Calculated properties

When α-Si3N4 [P31c] (+4.5% shear strain between [0001] and [11-20]) is calculated with evGW@r2SCAN, the theoretical Eg is 6.7 eV. Measurements on unstrained Si3N4 (P31c) find an optical gap of 5.6 eV (powder, diffuse reflectance edge). We ran HSE06+D3(BJ) on ordered Ga0.875Al0.125Se [P3m1, no. 156] and found that its theoretical Eg is 1.6 eV.